## NbSiC2 (space group Pmc21)
r2SCAN results
D(E) averaged from about 0.4 eV below to about 0.4 eV above E_F: 0.362 states/eV per atom

## LaPdGe2Si (space group No. 107)
PBEsol results
cell volume per atom: 19.1 Å3/atom

## intermetallic Ir2In3 (space group No. 164)
HISS+SOC results
computed E_gap: 0.00 eV

## intermetallic AlGaSnBi2 (space group No. 129), 1 + 1 superlattice
PBEsol results
density: 8.209 g/cm^3
mean NN distance: 2.992 Å
a-axis lattice constant: 3.884 Å
lattice constant c: 16.99 Å
mean bond length at the Ga site for 4-fold coordination: 2.746 Å
mean bond length at the Al site for 4-fold coordination: 2.746 Å

## intermetallic AlCo2 (space group No. 227)
HSE06 results
remark: doubtful: it includes the strain energy of another functional's geometry
formation energy per atom: -0.22 eV per atom

## Al2SeSCl2 (space group No. 6)
PBEsol+D3 results
strong-absorption onset (α = 10 μm⁻¹): 4.282 eV
power reflection coefficient at 589 nm: 13.91 %
n at 589 nm: 2.190
k (589 nm): 0.000
n at 193 nm: 1.911
k (193 nm): 1.461

## rubidium copper phosphide Rb2CuP (space group No. 63)
HSE06 results
density: 3.701 g/cm^3
mean NN distance: 2.867 Å
a-axis lattice constant: 10.40 Å
b lattice parameter: 7.530 Å
lattice constant c: 6.082 Å
mean bond length at the Cu site for 2-fold coordination: 2.251 Å

## cobalt aluminum germanide CoAlGe (space group No. 129)
WC results
magnetic moment per atom: 0.11 Bohr magnetons per atom

## calcium yttrium sulfide CaYS2 (space group No. 123)
HSE06 results
formation energy per atom: -2.24 eV per atom

## CeCoSiH (space group No. 129)
MACE-MPA-0 (machine-learned potential) results
formation energy per atom: -0.74 eV per atom

## Ba2BiSbO6 (space group No. 8), 2 + 2 superlattice
PBEsol results
hole effective mass (harmonic mean over directions): 1.030 m_0

## intermetallic VMoNi4 (space group No. 47), 1 + 1 superlattice
optB86b-vdW results
cell volume per atom: 11.7 Å3/atom

## AgIn3SbAsSe2 (space group Pm), 2 + 2 superlattice
r2SCAN results
mean bond length at the Sb site for 4-fold coordination: 2.789 Å
mean bond length at the As site for 4-fold coordination: 2.658 Å

## Ir2SnGe (space group P-3m1), 2 + 2 superlattice
r2SCAN results
cell volume per atom: 17.9 Å3/atom

## intermetallic MnNi5 (space group No. 38)
PBEsol results
cell volume per atom: 10.6 Å3/atom

## GeBi2S2Te2 (space group Imm2)
r2SCAN results
formation energy per atom: -0.16 eV per atom

## 2H-NbS2
rSCAN results
remark: doubtful: it includes the strain energy of another functional's geometry
formation energy per atom: -1.24 eV per atom
experiment: NbS2 (phase not stated): formation enthalpy = -356 kJ/mol (298.15 K)

## calcium magnesium selenide CaMg2Se3 (space group No. 164)
r2SCAN results
cell volume per atom: 22.3 Å3/atom

## MnCoRu4Sb2 (space group P4/mmm), 1 + 1 superlattice
r2SCAN results
remark: doubtful: it includes the strain energy of another functional's geometry
formation energy per atom: 0.01 eV per atom

## BaSrCaSnO (space group No. 47), 1 + 1 superlattice
WC results
computed E_gap: 0.00 eV

## intermetallic Ba2Sr3Pd (space group No. 71)
MS-PBEl results
remark: doubtful: it includes the strain energy of another functional's geometry
formation energy per atom: -0.19 eV per atom

## RuPS (space group P21/c)
HSE06 results
cell volume per atom: 14.7 Å3/atom

## beta-W-type Nb3In
PBEsol results
cell volume per atom: 18.1 Å3/atom
experiment: volume = 18.64 Å³/atom (diffraction)

## calcium iridium platinum germanide CaIrPtGe2 (space group No. 129)
HSE12s results
computed E_gap: 0.00 eV